First-principles data

crystal	symmetry	case	functional	remark	result	observed
zircon-type ScAsO4	I41/amd	-	DFT (LDA)	-	theoretical widest gap near the Fermi level 3.777 eV; theoretical gap between filled and empty levels 3.777 eV	-
MgO2	Pa-3	Be substituting for O, 12.5% Be	optB86b-vdW	-	theoretical widest gap near the Fermi level 2.285 eV; theoretical gap between filled and empty levels 2.285 eV	MgO2 (Pa-3): optical gap = 4.41 eV (nanostructure, UV-Vis absorption)
Sn3Ge3Se4Te2	Cm	Bi substituting for Te (next to 4 Ge and 2 Sn), 1 in 6	DFT-HSE06	doubtful: the k-points may have missed a band edge, or a crossing of bands	theoretical widest gap near the Fermi level 0.369 eV	-
GeCu2O4	Fddd	V substituting for Cu, 1 in 8	DFT-HSE06	doubtful: the moment doesn't fit the electron count, so bands are partly filled on this k-mesh	theoretical widest gap near the Fermi level 2.231 eV; theoretical gap between filled and empty levels 0.000 eV; net spin moment of the cell 1.5 μB; largest spin moment on one atom 1.664 μB	-
Y3Sc2InN6	#10	neutral In-on-Sc antisite, supercell size: 24 atoms	evGW0@PBEsol	-	theoretical widest gap near the Fermi level 1.494 eV; theoretical gap between filled and empty levels 1.494 eV	-
In4Te2SeS	#160	substitutional As on the Te site (site 1 of 2), site fraction 1/8	HSE06+D3(BJ)	-	theoretical widest gap near the Fermi level 0.771 eV; theoretical gap between filled and empty levels 0.000 eV	-
BeCu2SiTe4	#121	-	TPSSh	-	theoretical widest gap near the Fermi level 0.741 eV; theoretical gap between filled and empty levels 0.741 eV	-
ordered Ga0.25Al0.75Sb	#9	substitutional Si on the Al site (site 1 of 3), site fraction 1/12	r2SCAN+D3(BJ)-ATM	-	theoretical widest gap near the Fermi level 0.782 eV; theoretical gap between filled and empty levels 0.000 eV	-
lutetium pyrosilicate (Lu2Si2O7)	#12	substitutional Ag on the Si site, site fraction 1/6	optB88-vdW	-	theoretical widest gap near the Fermi level 3.269 eV; theoretical gap between filled and empty levels 0.205 eV	undoped Lu2Si2O7 (C2/m): optical gap = 7.15 eV (10 K, exciton peak in synchrotron VUV luminescence excitation)
HfSiC2	#26	-	CAM-B3LYP	-	theoretical widest gap near the Fermi level 3.688 eV; theoretical gap between filled and empty levels 3.688 eV	-
MgCd2SSe2	Cm	-	HISS	-	theoretical widest gap near the Fermi level 2.620 eV; theoretical gap between filled and empty levels 2.620 eV	-
ordered Cd0.6Hg0.4Te	#8	neutral Hg monovacancy (site 1 of 2), supercell size: 30 atoms	DFT-HSE06	-	theoretical widest gap near the Fermi level 0.994 eV; theoretical gap between filled and empty levels 0.000 eV	-
Y2TaNbO8	#8	substitutional vanadium on the Ta site, site fraction 1/4	DSH	-	theoretical widest gap near the Fermi level 6.046 eV; theoretical gap between filled and empty levels 6.046 eV	-
ramsdellite-type titanium dioxide	-	substitutional Ce on the Ti site, site fraction 1/8	DFT-r2SCAN	-	theoretical widest gap near the Fermi level 2.440 eV; theoretical gap between filled and empty levels 2.440 eV	undoped TiO2 (phase not stated): band gap = 3.0 eV (bulk)
MgCd2Te3	Cc	-	DFT-HSE06	-	theoretical widest gap near the Fermi level 2.080 eV; theoretical gap between filled and empty levels 2.080 eV	-
NaH3PNO3	#173	substitutional Ca on the Na site, site fraction 1/6	DFT-HSE06	-	theoretical widest gap near the Fermi level 6.590 eV; theoretical gap between filled and empty levels 0.000 eV	-